Sr$_2$AgSn (space group C2, No. 5) / r2SCAN meta-GGA / volume per atom 33.4 Å^3/atom
cadmium titanate (space group R3c, No. 161) / MACE-MPA-0 (machine-learned potential) / volume per atom 11.8 Å^3/atom; vs lab value: CdTiO3 (Pna21): volume = 11.03 Å³/atom (diffraction)
Pb$_7$Si (space group P-43m, No. 215) / PET-OMat-S (machine-learned potential) / volume per atom 40.0 Å^3/atom
Ti$_3$Cu$_4$ (space group I4/mmm, No. 139), uniaxially strained by +1% along [001] / MACE-MPA-0 (machine-learned potential) / volume per atom 14.1 Å^3/atom; vs lab value: unstrained Ti3Cu4 (I4/mmm): volume = 13.86 Å³/atom (diffraction)
mercury telluride (space group F-43m, No. 216), pressurized to 2 GPa / PET-OMat-S (machine-learned potential) / volume per atom 35.1 Å^3/atom; vs lab value: HgTe (F-43m) at ambient pressure: volume = 34.01 Å³/atom (diffraction)
tetragonal silver gallium sulfide, uniaxially strained by +1.2% along [110] / MACE-MPA-0 (machine-learned potential) / volume per atom 22.3 Å^3/atom; vs lab value: unstrained AgGaS2 (I-42d): volume = 21.30 Å³/atom (diffraction)
Ga$_5$AlN$_6$ (space group Cmmm, No. 65), under biaxial strain of -1% in the (001) plane / r2SCAN meta-GGA / volume per atom 9.1 Å^3/atom
ordered Cs$_{0.5}$Rb$_{0.25}$K$_{0.25}$H (space group P4/mmm, No. 123) / DFT-LDA / volume per atom 26.0 Å^3/atom
SnCd$_3$SSe$_3$ (space group R3m, No. 160) / rev-vdW-DF2 / volume per atom 24.0 Å^3/atom
BaAu (space group R-3m, No. 166) / PET-OMat-S (machine-learned potential) / volume per atom 41.5 Å^3/atom; vs lab value: BaAu (Pnma): volume = 32.83 Å³/atom (diffraction)
Cd$_2$Sn$_2$As$_2$BiSb (space group C2, No. 5), uniaxially strained by +1.2% along [100] / SevenNet-l3i5+D3(BJ) (machine-learned potential) / volume per atom 31.6 Å^3/atom
ordered Sc$_{0.5}$Ga$_{0.5}$N (space group P4/nmm, No. 129) / GGA-PBEsol / volume per atom 10.4 Å^3/atom
ScInAl$_2$O$_6$ (space group P-3m1, No. 164) / SevenNet-l3i5 (machine-learned potential) / volume per atom 10.9 Å^3/atom
cooperite (platinum(II) sulfide), uniaxially strained by -1.5% along [100] / GGA-PBEsol / volume per atom 18.1 Å^3/atom; vs lab value: unstrained PtS (P42/mmc): volume = 18.36 Å³/atom (diffraction)
Pb$_2$SnS$_2$Te (space group P-3m1, No. 164), uniaxially strained by +2.4% along [0001] / SCAN / volume per atom 28.4 Å^3/atom
NaNbO3 (space group R3c) / r2SCAN meta-GGA / volume per atom 12.0 Å^3/atom; vs lab value: volume = 11.93 Å³/atom (84 K, diffraction)
manganese diantimonide (space group I4/mcm, No. 140) / HSE06 hybrid DFT / volume per atom 23.0 Å^3/atom
ScZr$_3$ (space group P-6m2, No. 187) / r2SCAN meta-GGA / volume per atom 23.7 Å^3/atom
AlB2-type niobium diboride (space group P6/mmm, No. 191), under biaxial strain of -1.6% in the (10-10) plane / MS2 / volume per atom 8.9 Å^3/atom
RbYS$_2$ (space group P6$_3$/mmc, No. 194) / PET-OMat-S (machine-learned potential) / volume per atom 27.6 Å^3/atom; vs lab value: RbYS2 (R-3m): volume = 26.95 Å³/atom (302 K, diffraction)
VWP2 (space group P-3m1) / PET-OMat-S (machine-learned potential) / volume per atom 13.9 Å^3/atom
Ti3GaN4 (space group Pm-3m) / PET-OMAD-S (machine-learned potential) / volume per atom 9.4 Å^3/atom
GaSbSSe$_3$ (space group P1, No. 1) / GGA-PBEsol / volume per atom 27.1 Å^3/atom
SrCu$_2$Sn$_2$ (space group C2/m, No. 12) / SG4 / volume per atom 21.8 Å^3/atom